| crystal | symmetry | case | functional | remark | result | lab value |
|---|---|---|---|---|---|---|
| orthorhombic intermetallic Au2CuAl | Cmmm | - | r2SCAN+SOC | - | DOS near EF (about ±0.2 eV) 0.263 states/eV per atom; mean Fermi velocity ⟨vF⟩ 11.20 10⁵ m/s | - |
| rhombohedral zinc silicon nitride | R3m | at 2.5 gigapascals | GGA-PBEsol | - | mean atomic volume 10.3 Å³/atom | - |
| trigonal Mg2Cd4SeTe5 | P3m1 | - | revPBE0 | - | calculated minimum direct band gap 2.178 eV | - |
| BaPdO3 | P63mc | - | GGA-PBEsol | - | ΔEf -1.60 eV/atom | - |
| tetragonal intermetallic Ni8Sn | I4/mmm | under biaxial strain of +3% in the (001) plane | DFT-LDA | - | DOS near EF (about ±0.2 eV) 1.595 states/eV per atom; spin polarization near EF -32.87 %; maximum site-projected spin moment 0.259 μB | - |
| cubic GaAl3As4 (gallium aluminum arsenide) | P-43m | under biaxial strain of -1.5% in the (001) plane | r²SCAN | - | calculated VBM–CBM gap 1.50 eV | unstrained Ga0.25Al0.75As (alloy, F-43m): band gap 2.0 eV (300 K, indirect, Schottky barrier photoresponse) |
| Bi2O2Te | I4/mmm | +1.6% biaxial strain in the (110) plane, other dimensions held | GGA-PBEsol | without LO-TO splitting | ω_max(Γ) 389 1/cm | - |
| cubic FeTaF6 (iron tantalum fluoride) | Fm-3m | under uniaxial strain of +2% in the [001] direction, other dimensions fixed | TM | - | net magnetization 0.38 μB per atom | - |
| fluorite-type SrCl2 | Fm-3m | - | GGA-PBEsol | - | ΔEf -2.58 eV/atom | formation enthalpy -829 kJ/mol (298 K) |
| c-sodium tetrathioantimonate | - | - | HSE | - | mean atomic volume 23.3 Å³/atom | Na3SbS4 (P-421c): volume 23.39 Å³/atom (diffraction) |
| hexagonal Ca2PdZnP2 (calcium palladium zinc phosphide) | P-6m2 | - | MACE-MPA-0 (machine-learned potential) | - | c44 24.12 GPa; νH 0.293; polycrystalline longitudinal sound velocity 4.703 km/s; vt (polycrystal) 2.543 km/s; θD^el 310.2 K | - |
| orthorhombic NdTeF | Cmme | - | GGA-PBEsol | - | mean atomic volume 21.4 Å³/atom | - |